First-principles data

(110)-oriented Cu$_2$GaBS$_4$ surface (No. 82)
functional: r2SCAN+rVV10
surface energy: 0.7 J/m2

Cu$_2$ZrTe$_3$ (No. 12)
functional: PBEsol
formation energy: -0.5 eV/atom

GeSe2 (I-42d)
functional: HSE06
calculated least direct gap: 2.81 eV
density: 4.45 g/cm³
energy above competing phases: 25 meV/atom
experiment: GeSe2 (P21/c): band gap 2.5 eV (crystalline); GeSe2 (orthorhombic): density 4.345 g/cm³

Ho2O2(SO4) (C2/c)
functional: HSE06
lattice thermal conductivity along a at 300 K by the Boltzmann equation in HSE06: 1.94 W/(m K)
lattice thermal conductivity along b at 300 K by the Boltzmann equation in HSE06: 4.31 W/(m K)
lattice thermal conductivity along c at 300 K by the Boltzmann equation in HSE06: 3.71 W/(m K)
free path beyond which half of the heat is carried at 300 K by the Boltzmann equation in HSE06: 7.5 nm
mean lattice thermal conductivity with one isotope of each element at 300 K by the Boltzmann equation in HSE06: 3.28 W/(m K)
share of the heat-carrying phonons' scattering that is by four-phonon collisions at 300 K by the Boltzmann equation in HSE06: 10.4 %

NaCl-type cadmium(II) sulfide, temperature: 600, bands: hse06, doping: 21
functional: Boltzmann transport at a constant relaxation time (r2SCAN's bands fitted to HSE06's, with spin-orbit coupling)
peak power factor with holes at 600 K for 10 fs: 227.7 μW/(cm K²)
peak power factor with holes at 600 K for 10 fs along the best axis: 227.7 μW/(cm K²)
ratio of the best axis's peak power factor with holes at 600 K to the worst axis's at that doping: 1.0

ordered CdTe$_{0.8}$Se$_{0.2}$ (No. 82)
functional: HSE06
calculated band gap: 1.5 eV
experiment: CdTe0.8Se0.2 (alloy, F-43m): band gap 1.43 eV (photoluminescence)

Ti$_3$AlO (No. 63)
functional: r²SCAN
resistivity at 300 K of a square wire 8 nm wide in r2SCAN, with any correction for spin-orbit coupling: 33.5 μΩ cm
Drude lifetime of the electrons at 300 K in r2SCAN, with any correction for spin-orbit coupling: 10.9 fs
phonon-limited resistivity at 77 K by Ziman's formula in r2SCAN, with any correction for spin-orbit coupling: 4.82 μΩ cm
plasma energy in r2SCAN, with any correction for spin-orbit coupling: 3.02 eV
rise of the phonon-limited resistivity with temperature at 300 K: 0.401 % per K
ratio of the highest to the lowest resistivity by direction in r2SCAN, with any correction for spin-orbit coupling: 3.87

HgTl6 (R-3)
functional: r²SCAN
shear modulus: 3 GPa
Young's modulus: 10 GPa

Ba2S3 (I41md)
functional: r²SCAN
electronic permittivity by r2SCAN: 4.81

Fe$_5$Si$_2$B (No. 140)
functional: r²SCAN
net magnetic moment: 0.0 μB/atom

ordered Mg$_{0.2}$Hg$_{0.4}$Cd$_{0.4}$Te (No. 160)
functional: r2SCAN+rVV10
bulk modulus: 42 GPa

Fe$_2$Co$_2$Al$_7$ (No. 139)
functional: r²SCAN
remark: the magnetic order is undecided
net magnetic moment: 0.0 μB/atom